A sheet of WMoSe4 (+3% biaxial strain in its plane) was studied in GLLB-SC, where its conduction-band effective mass equals 0.35 m_0.
W2O3Se3 [Cmmm, no. 65] was studied in DFT (PBEsol), where its volume equals 20.3 Å³ per atom.
AlGd3S4Se2 [Cmc21, no. 36] was studied in PBE+U, where its volume equals 24.8 Å³ per atom.
yttrium indium gallium nitride (YInGaN3) [C2/m, no. 12] (at 12 GPa) was studied in DFT (PBE), where its calculated direct gap E_g,dir equals 1.294 eV.
Within DFT-LDA, intermetallic Fe4Co3Pd [Im-3m, no. 229] (+2.4% shear strain between [001] and [110]) is found to have a magnetic moment of 2.06 μB per atom.
ZrO2 [Pca21] was studied in rigid-ion Morse (force field), where its volume equals 11.4 Å³ per atom. Experimentally, ZrO2 (Pca21) has a volume of 11.28 Å³/atom (diffraction).
Within r2SCAN+rVV10, PbBr2 (lead bromide) [Pnma, no. 62] (-1% uniaxial strain along [100]) is found to have a volume of 35.5 Å³ per atom.
chalcopyrite cadmium germanium arsenide (+0.75% biaxial strain in the (001) plane) was studied in DFT-LDA, where its lowest Γ-point phonon frequency excluding acoustic modes (imaginary reported as negative) equals 44.71 cm-1.
tin silicide (Sn7Si5) [P3m1, no. 156] (at 1.5 GPa) was studied in DFT (PBEsol), where its calculated E_gap equals 0.00 eV.
Within DFT-LDA, zirconium molybdenum sulfide (ZrMoS4) [P-6m2, no. 187] (remark: doubtful) is found to have a DOS within ~0.2 eV of E_F of 0.183 states/eV per atom.
Within TPSS, NaLaTi2O6 (sodium lanthanum titanate) [P4/mmm, no. 123] (remark: doubtful) is found to have a conduction-band effective mass of 0.63 m_0.
LiWO3 [Pm-3m] was studied in DFT (PBEsol) (remark: doubtful), where its DOS within ~0.2 eV of E_F equals 0.195 states/eV per atom.